| formula | symmetry | case | functional | remark | largest atomic spin magnetic moment [μ_B] | measured |
|---|---|---|---|---|---|---|
| Cs2Ni3PbF12 | R-3m | - | r2SCAN | - | 1.760 | - |
| Bi2FeAlO6 | P4/mmm, #123 | at 12 GPa | revPBE | doubtful | 2.130 | - |
| NiO | R-3m | -2.4% uniaxial strain along [0001] | LDA | - | 1.161 | unstrained NiO (NaCl type, rhombohedrally distorted, R-3m): ordered moment 1.8 μB (for Ni) |
| VSSe | - | sheet | LDA | - | 0.404 | - |
| tetragonal bismuth ferrite | - | at 3 GPa | HSE06 | - | 4.077 | BiFeO3 (R3c): ordered moment 3.9 μB (for Fe, give or take 0.2, including the spin that spreads onto neighbouring oxygen, at 5 K, by inelastic neutron scattering, on a single crystal) |
| EuCoNiBi2 | P4/nmm | - | PBE+U | - | 6.730 | - |
| V2SSe2 | P-3m1, #164 | at 1 GPa | rSCAN | - | 1.973 | - |
| NaBa4V3O12 | Im-3m, #229 | - | PBE+U | - | 0.000 | - |